At the GFN1-xTB (tight binding) level, a neutral silicon vacancy defect (site 5 of 5) in trigonal NbSi₅C₆ (space group P3m1) (periodic cell with 48 atoms) shows a density of states within about 0.4 eV of the Fermi level of 0.294 states/eV per atom.
According to PBEsol, a neutral Mo-on-Si antisite (site 2 of 4) in MoSi4C5 (space group P3m1) (40-atom cell) has a density of states within about 0.4 eV of the Fermi level of 0.290 states/eV per atom.
At the PBEsol level, substitutional carbon on the nitrogen site (next to 2 Nb and 3 Ta) in hexagonal TaNbN₂ (space group P-6) (on 1 of 18 sublattice sites) shows a density of states within about 0.4 eV of the Fermi level of 0.104 states/eV per atom.
At the WC level, substitutional carbon on the nitrogen site (next to 3 Mn and 3 Mo) in trigonal MgMnMo₂N₄ (space group P-3m1) (dopant: C, 25%) shows a density of states within about 0.4 eV of the Fermi level of 0.336 states/eV per atom, a spin polarisation near the Fermi level of -8.76 %, a net spin moment of the cell of 2.568 μB and a largest spin moment on one atom of 2.490 μB.
At the PBEsol level, cubic Nb₆AlSn (space group Pm-3) shows a density of states within about 0.4 eV of the Fermi level of 1.190 states/eV per atom and a highest zone-centre vibration of the computed cell of 282.0 cm⁻¹.
According to PBEsol, Ca2P (space group R-3m) (under -1% of biaxial strain in the (0001) plane) has a density of states within about 0.4 eV of the Fermi level of 0.521 states/eV per atom.
At the LDA level, hexagonal Ta₄C₃Si (space group P6₃/mmc) shows a density of states within about 0.4 eV of the Fermi level of 0.360 states/eV per atom.
According to PBEsol, cubic NaTh₃ (space group Pm-3m) has a density of states within about 0.4 eV of the Fermi level of 1.455 states/eV per atom.
At the PBE level, D024 HfPd3 (space group P63/mmc) shows a density of states within about 0.4 eV of the Fermi level of 0.152 states/eV per atom.
According to PBEsol, diamond-cubic Ge (space group Fd-3m) has a density of states within about 0.4 eV of the Fermi level of 0.038 states/eV per atom.
According to vdW-DF-cx, Ru5Rh (space group Pmm2) has a density of states within about 0.4 eV of the Fermi level of 0.918 states/eV per atom.
At the PBE level, Ir shows a density of states within about 0.4 eV of the Fermi level of 1.001 states/eV per atom, a shear modulus (Hill average) of 221.2 GPa, a Young's modulus (Hill average) of 548.5 GPa, an elastic constant C11 of 590.6 GPa, an elastic constant C12 of 231.1 GPa and an elastic constant C44 of 254.2 GPa. As measured, it has a shear modulus of 220 GPa (fcc), a Young's modulus of 527 GPa (fcc, 293 K, dynamic), a C11 of 590 GPa (fcc), a C12 of 242 GPa (fcc, 298 K) and a C44 of 270 GPa (0 K).
At the r2SCAN level, a neutral iron antisite on the nickel site in monoclinic Fe₂CoNiB₄ (space group Pm) (periodic cell with 32 atoms) (remark: doubtful) shows a density of states within about 0.4 eV of the Fermi level of 0.489 states/eV per atom, a spin polarisation near the Fermi level of -22.70 %, a net spin moment of the cell of 10.97 μB and a largest spin moment on one atom of 1.815 μB.
At the PBEsol level, Cu3Au-type HfIr₃ shows a density of states within about 0.4 eV of the Fermi level of 0.732 states/eV per atom.
At the r2SCAN level, orthorhombic Al₂InGaTe₃Se (space group Immm) shows a density of states within about 0.4 eV of the Fermi level of 0.363 states/eV per atom.
At the PW91 level, a neutral nickel vacancy defect (8-fold site) in triclinic Ni₃Al₄ (space group P-1) (periodic cell with 35 atoms) shows a density of states within about 0.4 eV of the Fermi level of 0.489 states/eV per atom.